MgZnSn2O6 (R3), +3.6% (0001) biaxial strain by HSE06@PBE -> calculated min. direct gap 3.292 eV
anti-NiAs-type niobium mononitride, +0.8% (0001) biaxial strain by PBEsol -> cell volume per atom 10.5 Å³/atom [measured: unstrained NbN (P63/mmc): volume 10.55 Å³/atom (diffraction)]
lithium iodide (P63mc), -0.75% (0001) biaxial strain by PBEsol -> a-axis lattice constant 4.462 Å, lattice parameter c 7.321 Å, volumetric mass density 3.522 g cm⁻³, mean distance to the closest neighbouring atom 2.734 Å, minimum first-shell distance around I 2.734 Å, maximum first-shell bond length around iodine 2.744 Å [measured: LiI (P63mc): a = 4.514, c = 7.311 Å (film, X-ray diffraction); unstrained LiI (Fm-3m): density 4.06 g/cm³ (activated scintillator)]
Ca3Ag2 (P4/mbm) by PBE (remark: doubtful) -> electronic density of states near the Fermi level (within about 0.2 eV) 0.792 states/eV per atom
Al2PAs (R3m) by GFN1-xTB (tight binding) (remark: without LO-TO splitting) -> highest phonon wavenumber at q = 0 (without LO–TO splitting) 392 cm⁻¹
HfSn3S8 (R-3m), +1.5% (0001) biaxial strain by PBEsol -> strain perpendicular to the (0001) plane -0.686 %
ScAlN2 (R-3m) by PBE -> calculated min. direct gap 2.553 eV
beta-tin(II) selenide, +1.6% (010) biaxial strain by rev-vdW-DF2 -> strain energy per atom 4.895 meV atom⁻¹, average in-plane stress (tensile positive) 1.806 GPa